DFT results

r2SCAN+D3(BJ) run on γ-InSe [R3m], sheet, 1 layer finished: electron affinity = 4.21 eV; vs lab value: InSe (layered, R3m): electron affinity 4.45 eV (few layers)
DFT (PBEsol) run on ilmenite-type NiTiO3, vanadium-for-Ni substitution, 1 in 8 (remark: doubtful: the moment doesn't fit the electron count, so bands are partly filled on this k-mesh) finished: net μ_spin per cell = 14.54 Bohr magnetons, largest local magnetic moment (spin contribution) = 1.421 Bohr magnetons
DFT (r2SCAN) run on cubic RbNa2Bi (110) [Fm-3m, cubic], 14.1 Å film finished: surface energy per unit area = 0.34 J/m2
PET-MAD-S 1.6 (machine-learned potential) run on Hf5ZrS3 [R3] finished: ΔEf = -1.19 eV per atom
SOGGA11-X run on stishovite (SiO2) [P42/mnm, tetragonal], C-for-Si substitution, 1 in 16 finished: calculated largest Eg near the Fermi energy = 7.414 eV, calculated energy separation between the highest filled and lowest empty states = 7.414 eV; vs lab value: undoped SiO2 (P42/mnm): optical gap 8.75 eV (single crystal, 290 K, optical absorption threshold)
hybrid DFT (HSE06) run on hexagonal CaYPd4Al2 (11-20) [P-6m2, hexagonal], 10.8 Å film finished: calculated band gap = 0.00 eV
PET-MAD-S 1.6+D3(BJ) (machine-learned potential) run on BiSb3Te3 [C2/m], Se substituting for Te (next to 3 Bi and 3 Sb), 1 in 18 finished: substitutional energy = -0.25 eV
DFT (PBEsol) run on tetragonal YCo2Si2 (100) [I4/mmm, tetragonal], 9.6 Å film finished: calculated band gap = 0.00 eV
SevenNet-l3i5 (machine-learned potential) run on orthorhombic Mg3In2Ga (010) [Cmmm, orthorhombic], 6.8 Å film finished: surface energy per unit area = 0.47 J/m2
DFT (r2SCAN) run on orthorhombic Hf2TiPt2NiAl3 [Amm2, orthorhombic] finished: near-Fermi-level density of states (DOS, window half-width ≈ 0.4 eV) = 0.401 states/eV per atom, VRH shear modulus G = 79.70 GPa, Young's modulus (Voigt–Reuss–Hill average) = 206.4 GPa, ν (Hill average) = 0.295, polycrystalline longitudinal elastic wave velocity vl = 5.082 km/s, transverse acoustic velocity vT in polycrystalline form = 2.740 km/s
ωB97X run on delafossite CuGaO2 finished: calculated largest Eg near the Fermi energy = 7.895 eV, calculated energy separation between the highest filled and lowest empty states = 7.895 eV; vs lab value: band gap 2.55 eV (powder, optical absorption)
hybrid DFT (HSE06) run on tetragonal ordered LaCd0.5Zn0.5AsO [P-4m2, tetragonal], neutral As vacancy, 32-atom cell, from the pure elements (remark: doubtful: it includes the strain energy of another functional's geometry) finished: E_f = 1.81 eV